- P, point defect Ge_P in a sheet, on 1 of 32 sublattice sites: r2SCAN meta-GGA E_vac − E_VBM 6.03 eV
- monoclinic HfO₂(001) surface, slab thickness = 7.8 Å: TPSS E_vac − E_VBM 7.19 eV
- Ta₂O₅(010) surface (Cmmm, #65), slab thickness = 19.5 Å: DFT (PBEsol) E_vac − E_VBM 5.65 eV
- Lu4S5O (C2), (100) surface, 14.7 Å film: HSE06+D3(BJ) E_vac − E_VBM 6.19 eV
- rhombohedral GeSe, atomically thin sheet, 1-layer-thick film: rSCAN (remark: doubtful) E_vac − E_VBM 6.36 eV; vs expt.: GeSe (orthorhombic layered, Pnma): ionisation energy = 5.48 eV (XPS)
- WMoSe2Te2 (Pm), sheet, 1 layer: HSE06 hybrid DFT E_vac − E_VBM 5.24 eV
- BiSb₃S₃Te₃ (Cm, #8), atomically thin sheet, 1-layer-thick film: HSE06@PBE (remark: doubtful) E_vac − E_VBM 5.55 eV
- Li₃As(112̄0) surface (P6/mmm, #191), slab thickness = 11.3 Å: HSE06@PBE E_vac − E_VBM 4.42 eV